Simulation summary

Within r2SCAN+rVV10, CaGeTe<sub>2</sub> (Pm) is found to have a volume per atom of 31 A^3/atom.

FrTl3Cl4 (Cmmm) was studied in r2SCAN+rVV10, where its volume per atom equals 35 A^3/atom.

Within r2SCAN+rVV10, C<sub>14</sub>H<sub>10</sub> (P2<sub>1</sub>) is found to have a volume per atom of 9 A^3/atom. Measurements on it find a volume of 10.09 Å³/atom (diffraction).

C<sub>5</sub>H<sub>4</sub>N<sub>2</sub>O<sub>5</sub>Pb (P2<sub>1</sub>/c) was studied in r2SCAN+rVV10, where its volume per atom equals 10 A^3/atom. In the lab, it shows a volume of 10.29 Å³/atom (273 K, diffraction).

Fe3B7O13I (F-43c) was studied in r2SCAN+U, where its volume per atom equals 9 A^3/atom. As measured, it has a volume of 9.52 Å³/atom (diffraction).

Within r2SCAN+rVV10, Al<sub>3</sub>As<sub>5</sub>Ba<sub>3</sub> (R-3c) is found to have a volume per atom of 29 A^3/atom. Experimentally, it has a volume of 29.11 Å³/atom (200 K, diffraction).

Within DFT (r2SCAN), Zr2Cu2SnSiAs2 (P-4m2) is found to have a volume per atom of 17 A^3/atom.

Within DFT (r2SCAN), cubic Laves phase NpRu<sub>2</sub> is found to have a volume per atom of 18 A^3/atom. As measured, NpRu2 (Fd-3m) has a volume of 17.20 Å³/atom (diffraction).

Ba<sub>2</sub>InO<sub>6</sub>Pt (R-3m) was studied in DFT (r2SCAN), where its volume per atom equals 15 A^3/atom.

Br<sub>4</sub>O<sub>3</sub>Rb<sub>10</sub> (I4/mmm) was studied in r2SCAN+rVV10, where its volume per atom equals 33 A^3/atom.

Within DFT (r2SCAN), Cu<sub>2</sub>Ir<sub>3</sub>La (P6/mmm) is found to have a volume per atom of 17 A^3/atom.

Ca2LaCBi (P4/mmm) was studied in r2SCAN+rVV10, where its volume per atom equals 26 A^3/atom.

Ni<sub>2</sub>PdSe<sub>4</sub> (Fd-3m) was studied in DFT (r2SCAN), where its volume per atom equals 19 A^3/atom.

Within DFT (r2SCAN), CrMn<sub>2</sub>Rh<sub>9</sub> (P4/mmm) is found to have a volume per atom of 14 A^3/atom.

Within r2SCAN+rVV10, C<sub>12</sub>H<sub>15</sub>NO<sub>5</sub> (P2<sub>1</sub>) is found to have a volume per atom of 8 A^3/atom.

MnNi<sub>4</sub>Pt<sub>5</sub> (Pmmm) was studied in DFT (r2SCAN), where its volume per atom equals 13 A^3/atom.

Within DFT (r2SCAN), Ca<sub>3</sub>Ge<sub>2</sub>In<sub>3</sub>Zn (P-62m) is found to have a volume per atom of 24 A^3/atom.

MnCu5 (Cmmm) was studied in DFT (r2SCAN), where its volume per atom equals 12 A^3/atom.

Within DFT (r2SCAN), Sm2Ru3Si5 (P4/mnc) is found to have a volume per atom of 16 A^3/atom. As measured, Sm2Ru3Si5 (P4/mnc) has a volume of 16.44 Å³/atom (diffraction).

Within DFT (r2SCAN), CrMo<sub>5</sub>V<sub>6</sub> (Cmmm) is found to have a volume per atom of 14 A^3/atom.

Rb2KEuI6 (C2/m) was studied in r2SCAN+rVV10, where its volume per atom equals 47 A^3/atom.

Ag<sub>3</sub>Cl<sub>3</sub>F (Cmcm) was studied in r2SCAN+rVV10, where its volume per atom equals 20 A^3/atom.

Ag<sub>5</sub>Ga<sub>2</sub>Mg<sub>2</sub> (C2/c) was studied in DFT (r2SCAN), where its volume per atom equals 18 A^3/atom.

Ba<sub>2</sub>O<sub>6</sub>PtRh (C2/m) was studied in DFT (r2SCAN), where its volume per atom equals 14 A^3/atom.

La3NiN (Pnma) was studied in DFT (r2SCAN), where its volume per atom equals 24 A^3/atom.

Within DFT (r2SCAN), AsHf<sub>6</sub>Sb<sub>2</sub> (P-62m) is found to have a volume per atom of 21 A^3/atom.

Within r2SCAN+rVV10, C<sub>7</sub>H<sub>6</sub>FNS (P-1) is found to have a volume per atom of 10 A^3/atom.

F<sub>6</sub>MgMo (P-31c) was studied in r2SCAN+U, where its volume per atom equals 13 A^3/atom.

Ba<sub>5</sub>GaIn<sub>4</sub> (P4/mmm) was studied in DFT (r2SCAN), where its volume per atom equals 38 A^3/atom.

Within DFT (r2SCAN), Mg<sub>3</sub>Pd<sub>2</sub>Rh (P4/mmm) is found to have a volume per atom of 15 A^3/atom.

Within DFT (r2SCAN), F<sub>6</sub>IrYb (Fm-3m) is found to have a volume per atom of 18 A^3/atom.

Within r2SCAN+rVV10, CdCl<sub>6</sub>Cs<sub>2</sub>Pd (I4/mmm) is found to have a volume per atom of 28 A^3/atom.